GFN1-xTB (tight binding) run on GeSi7 [#38] finished: volume = 22.3 Å3/atom
PET-OMat-S (machine-learned potential) run on CoNiSi2As2 [#160] (remark: doubtful: it relaxed to a cell whose proportions differ from the given one's by over 8%; without LO-TO splitting) finished: highest phonon wavenumber at q = 0 (without LO–TO splitting) = 298 cm^-1
PBE+D4 run on SiC [Cm] finished: formation energy per atom = 0.58 eV per atom [lab value: SiC (phase not stated): formation enthalpy = -65.3 kJ/mol (298 K)]
DFT (PBEsol) run on plumbous bromide, 2D form finished: mean nearest-neighbor separation = 3.027 Å, z_max − z_min of the atomic positions = 3.335 Å, lattice parameter along the a axis = 4.376 Å, average Br-site bond length (3 nearest neighbors) = 3.027 Å
r2SCAN meta-GGA run on NaLaHf2O6 [I-42m] (remark: doubtful) finished: effective mass of electrons = 1.25 m0
PBE+D3(BJ) run on Ta2Mo2Se5Te3 [P3m1] (remark: doubtful) finished: unit-cell edge length c = 26.20 Å
GFN1-xTB (tight binding) run on SnSiGe2 [#156] finished: volume = 25.6 Å3/atom
HSE06 hybrid DFT run on yttrium orthotantalate [#115] finished: computed direct band gap = 4.221 eV [lab value: YTaO4 (C2/c): band gap = 5.0 eV (transmittance)]
HSE06 hybrid DFT run on ScSbSe2Te, sheet, +2% biaxial strain in its plane (remark: doubtful) finished: IP = 5.19 eV
r2SCAN meta-GGA run on HfWGa6 [#12] finished: DOS within ~0.2 eV of EF = 0.272 states/eV per atom
DFT-LDA run on CuInBi [#107] finished: DOS within ~0.2 eV of EF = 0.424 states/eV per atom
DFT (PBE) run on Ag2Ca2SbAs [#25] finished: density = 5.397 g/cc, mean nearest-neighbor separation = 2.815 Å, lattice parameter along the a axis = 4.210 Å, cell length b = 4.554 Å, unit-cell edge length c = 7.905 Å, average Ag-site bond length (3 nearest neighbors) = 2.633 Å